DFT results

LiZnP [F-43m] by LAK → atomic volume 16.0 A^3/atom; vs lab value: volume = 16.08 Å³/atom (diffraction)
triclinic copper tungstate, on the r2SCAN+U structure by G0W0 from r²SCAN+U with spin-orbit coupling → calculated band gap E_g 3.57 eV; vs lab value: band gap = 2.3 eV (triclinic, wolframite-related, 300 K, optical absorption)
LuAu₂ [I4/mmm] by r2SCAN → atomic volume 19.8 A^3/atom
strontium hexaboride [Pm3̄m] by vdW-DF3-opt2 → E_form -0.47 eV per atom; vs lab value: formation enthalpy = -50.4 kcal/mol (298 K)
rock-salt RbI [Fm-3m] by PBE0 (remark: of the electrons alone, at long wavelengths) → refractive index n 1.61, Δn 0.000; vs lab value: refractive index = 1.647 (single crystal, at 589 nm, 298 K)
L12 YPd₃ by HSE06 → unit-cell parameter a 4.100 Å; vs lab value: a = 4.076 Å (ordered Cu3Au type)
La4Ni3O10 [Cmce] by BEEF-vdW → unit-cell parameter a 5.455 Å, unit-cell edge length b 28.100 Å, c-axis lattice parameter 5.573 Å; vs lab value: a = 5.413, b = 27.96, c = 5.462 Å (diffraction, on the paper's own axes)
BaFeF₄ [Cmc2₁] by BLYP → atomic volume 16.4 A^3/atom; vs lab value: volume = 15.33 Å³/atom (diffraction)
La2Ti2O7 [P21] by r²SCAN+rVV10 → atomic volume 12.6 A^3/atom; vs lab value: volume = 12.65 Å³/atom (diffraction)
boron carbide [Cm], on the r2SCAN structure by RPA → E_form -0.14 eV per atom; vs lab value: B4C (R-3m): formation enthalpy = -72 kJ/mol, or -0.149 eV/atom
alpha-beryllium chloride [Ibam] by PBE → E_form -1.48 eV per atom; vs lab value: formation enthalpy = -490 kJ/mol (powder, 298 K, reaction calorimetry)
Heusler Ni2NbGa [Fm-3m] by MS2 → unit-cell parameter a 5.919 Å; vs lab value: a = 5.956 Å (experimental value quoted from Waki et al.)
Rb2CuCl4 [Cmce] by r²SCAN0 → calculated direct band gap 4.48 eV
K3Cr2P3S12 [P21/c] by optB86b-vdW (remark: it relaxed far from the starting structure) → atomic volume 25.5 A^3/atom; vs lab value: volume = 25.68 Å³/atom (diffraction)
LaSbS2Br2 [P21/c] by LDA → unit-cell parameter a 8.647 Å, unit-cell edge length b 9.032 Å, c-axis lattice parameter 16.558 Å, beta 104.65 °
wurtzite cadmium selenide by r²SCAN+D4 → atomic volume 28.5 A^3/atom; vs lab value: volume = 28.05 Å³/atom (diffraction)